1. CaHgTi₂O₆ (#121): r²SCAN magnetization M 0.0 μB per atom
2. LaTa3O9 (Pnma): HSE cell volume per atom 12 A^3/atom; vs lab value: volume = 12.11 Å³/atom (diffraction)
3. GaSiP2ON5 (P1): HISS band gap calculated with HISS 6.44 eV, calculated HISS minimum direct gap minus fundamental gap 0.14 eV
4. (SF3)(BF4) (R3): r2SCAN+rVV10 magnetization M 0.0 μB per atom
5. potassium ferrite (#33): r2SCAN+U magnetization M 0.0 μB per atom
6. LiGa₆Si (#166): r²SCAN cell volume per atom 20 A^3/atom
7. B₁₂O₁₅N₂ (#155): HSE formation energy -2.3 eV/atom
8. ScCoB₂ (#62): r²SCAN bulk modulus 202 GPa
9. Cu₂SiO₄ (#132): r2SCAN+U calculated min. direct gap 2.25 eV
10. TaAlSi (Cmcm): r2SCAN+D4 D_calc 8.61 g/cc, decomposition energy ΔE_d (compound minus competing phases) 96 meV per atom, electronic DOS g(E_F) 0.20 per eV per atom
11. PdSb₄O₆ (#227): r2SCAN+rVV10 cell volume per atom 16 A^3/atom
12. hydronium nitrate (#33): r2SCAN+rVV10 magnetization M 0.0 μB per atom
13. zinc-blende GeSi, temperature: 300: GGA-PBEsol κ_lat,c (300 K, BTE, PBEsol) 114.60 W/(m K)
14. TlNbI₃Br₂Cl (#1): r2SCAN+rVV10 calculated VBM–CBM gap 1.1 eV
15. MoO3 (I23): r²SCAN D_calc 4.47 g/cc, decomposition energy ΔE_d (compound minus competing phases) -31 meV per atom, cohesion energy 5.61 eV/atom; vs lab value: MoO3 (rhombic, Pnma): density = 4.7 g/cm³, cohesive energy = 5.5367 eV per atom (0 K)
16. monoclinic Cu₂SiS₃, gap: HSE06, wavelength: 237, period: 100, width: 30, height: 150: Meep, on r2SCAN with the gap of HSE06 polarization extinction ratio (PER) of the wire grid at 237 nm 49.8 dB, optical transmission through the wire-grid polarizer (WGP) at 237 nm 38 %
17. Tl2Ag2HgZn3As4Se12 (P1), (100) surface: r²SCAN surface energy σ 0.3 J m⁻²
18. MgNbB₄ (#51): r²SCAN formation energy -0.5 eV/atom
19. Ni₅SiTe₂ (#139): r²SCAN e-ph-limited resistivity at 300 K, minimised over current direction 25.59 μΩ·cm, maximum-to-minimum directional resistivity ratio 13.20, ρ_ph(77 K) from Ziman's formula with r2SCAN 6.57 μΩ·cm, phonon-limited temperature coefficient of resistivity α (r2SCAN, 300 K) 0.357 % per K, Drude relaxation time at 300 K (r2SCAN) 11.9 fs, r2SCAN plasma frequency 3.33 eV
20. NaSc3S4 (R-3m): r2SCAN+rVV10 formation energy -2.1 eV/atom
21. MgCdSi₂As₂P₂ (#1): DD-r2SCANH with spin-orbit coupling calculated VBM–CBM gap 2.1 eV
22. Zr₃Si₄Se (#59): r²SCAN bulk modulus 124 GPa
23. Sc2ReTc3 (P63/mmc), (0001) surface: r²SCAN surface energy σ 2.5 J m⁻²
24. Cd₃Ga₂As₂Se₂S (#31): r²SCAN shear modulus 25 GPa, E 65 GPa